trigonal Pb2GeTeSe2 (P3m1, no. 156), (10-13) surface | r2SCAN+rVV10 | surface energy σ 0.39 J m⁻²
hexagonal Ir3RuLu2 (P63/mmc, no. 194) | r²SCAN | formation energy -0.79 eV/atom
cation-ordered wurtzite WZn3N4, (120) surface | LDA | surface energy σ 1.19 J m⁻²
cubic RhTa3 (Pm-3n, no. 223), (111) surface | r²SCAN | E_vac − E_F 3.89 eV
monoclinic Sc5Te8 (C2/m, no. 12) | r2SCAN+rVV10 | formation energy -1.36 eV/atom
CdI2-type SnSe2 | an optimally tuned hybrid with spin-orbit coupling | computed E_g 1.26 eV [expt.: band gap = 1.0 eV]
monoclinic SnGa2I8 (C2/m, no. 12), no spin | r2SCAN+rVV10 | volumetric mass density 4.59 g/cc | cohesive energy per atom 2.45 eV/atom
BiSc6Se5 (C2/m) | r2SCAN+rVV10 | elongation of the Wulff shape 1 | flatness of the minimum-surface-energy crystal shape 1.004 | Wulff area ratio A_{hkl}/A_total for the dominant form 67 % | weighted surface energy of the Wulff shape 0.65 J m⁻² | E_form (5 nm NP) -1.518 eV/atom | particle sphericity from the Wulff construction 0.81
Cr5B6 (Cmmm) | r²SCAN | volumetric mass density 6.04 g/cc | energy relative to competing phases 13 meV/atom | cohesive energy per atom 5.35 eV/atom | DOS at the Fermi level 0.48 per eV per atom
anti-CdI2-type Ti2O (P-3m1), (01-12) surface | r²SCAN | E_vac − E_F 3.59 eV
cubic CoFeMn2 (F-43m, no. 216), (331) surface | r²SCAN | surface energy σ 2.03 J m⁻²
CdAl4Sb4S (R3m) | r2SCAN+rVV10 | computed smallest direct band-gap energy E_g,dir 0.99 eV
tetragonal Hf3GeO8 (I-42m, no. 121) | r2SCAN+rVV10 | surface energy for the energetically favored orientation and termination 1.56 J m⁻²
orthorhombic Al5Cu2Th (Immm, no. 71) | r2SCAN, from the Fermi surface | ⟨ω_p⟩ 4.31 eV
Ti5Si2C3 MAX phase, (01-12) surface | r²SCAN | E_vac − E_F 4.06 eV
monoclinic Cr2LiP5O16 (Pc, no. 7) | r2SCAN+U (remark: the magnetic order is undecided) | net spin moment 0.00 μ_B/atom
monoclinic As2TeSe2 (P21/c, no. 14) | a fit to the RPA's screening (on r2SCAN's bands) | range-separation parameter 1.16 Å⁻¹
RbAgSe4 (P212121) | r2SCAN+rVV10 | cell volume per atom 28.2 Å3/atom [expt.: volume = 29.03 Å³/atom (diffraction)]
LiBiO3 (R-3) | HSE | net spin moment 0.00 μ_B/atom
monoclinic SnRb2TeSe2 (C2/m, no. 12) | HSE06+D3 | computed E_g 2.23 eV
cubic AlF3 (Pm-3m, no. 221) | r²SCAN | bulk elastic modulus 136 GPa [expt.: AlF3 (R-3c): bulk modulus = 53.06 GPa (powder, 295 K, diamond-anvil X-ray diffraction)]
orthorhombic In2SrO4 (Pnma, no. 62) | G0W0 with spin-orbit coupling | computed E_g 3.94 eV [expt.: band gap = 3.6 eV (tunnel structure)]
orthorhombic LiGe2N3 (Cmc21, no. 36) | evGW0 | computed E_g 5.23 eV [expt.: band gap = 4.16 eV]
Zr2PtAl3 (R-3m) | r²SCAN | cell volume per atom 17.2 Å3/atom